## BaTiO3 (Cmcm, #63)
r²SCAN+rVV10 results
volume: 13.2 A^3/atom
experimental value: BaTiO3 (R3m): volume 12.83 Å³/atom (diffraction)

## YHTe (P-6m2, #187)
r²SCAN+rVV10 results
volume: 19.4 A^3/atom

## CoPt4CuAl2 (Amm2)
PBEsol results
volume: 13.5 A^3/atom

## Mg(IO3)2 (P2_1, #4)
r²SCAN+rVV10 results
volume: 14.3 A^3/atom

## CdI2 (P4_2/nmc, #137)
r²SCAN+rVV10 results
volume: 40.6 A^3/atom
experimental value: CdI2 (P3m1): volume 35.47 Å³/atom (diffraction)

## Te2Br (P4/nmm, #129)
r²SCAN+rVV10 results
volume: 34.2 A^3/atom
experimental value: Te2Br (Pnma): volume 31.98 Å³/atom (diffraction)

## Sr3NiCu2 (C2/m)
r2SCAN results
volume: 30.4 A^3/atom

## Ba3Pt2 (R-3)
r2SCAN results
volume: 33.9 A^3/atom

## TbMgNi4 (F-43m)
r2SCAN results
volume: 13.9 A^3/atom

## NaYO2 (R-3m)
r2SCAN results
volume: 13.8 A^3/atom
experimental value: NaYO2 (C2/c): volume 13.62 Å³/atom (diffraction)

## BaScF5 (C2/m)
r2SCAN results
volume: 14.8 A^3/atom

## B2 MgAg
r2SCAN results
volume: 18.0 A^3/atom
experimental value: volume 16.85 Å³/atom (diffraction)

## Pt4PbP6 (C2/c, #15)
r2SCAN results
volume: 17.2 A^3/atom

## Ca2NiCu (Fm-3m, #225)
r2SCAN results
volume: 20.8 A^3/atom

## BaLa2Cu6 (P6/mmm, #191)
r2SCAN results
volume: 22.0 A^3/atom

## LaNi3CuZn (P2/m, #10)
r2SCAN results
volume: 14.8 A^3/atom

## SrZn2O3 (Immm, #71)
r2SCAN results
volume: 12.3 A^3/atom

## C15 Laves phase BaPd2 (Fd-3m)
r²SCAN+rVV10 results
volume: 21.0 A^3/atom

## B19 AuCd (Pmma)
PBE results
volume: 19.4 A^3/atom
experimental value: volume 18.27 Å³/atom (diffraction)

## Hf2Bi (I4/mmm, #139)
r²SCAN+rVV10 results
volume: 22.9 A^3/atom

## KAg2Cu3S3 (Cmcm, #63)
r2SCAN results
volume: 19.5 A^3/atom

## NaBiW2O8 (I-4)
r²SCAN+rVV10 results
volume: 13.0 A^3/atom

## DyNiSi (Pnma, #62)
r2SCAN results
volume: 16.8 A^3/atom

## Na2B4O7 (I4_1cd, #110)
r2SCAN results
volume: 10.0 A^3/atom
experimental value: Na2B4O7 (P-1): volume 10.14 Å³/atom (298 K, diffraction)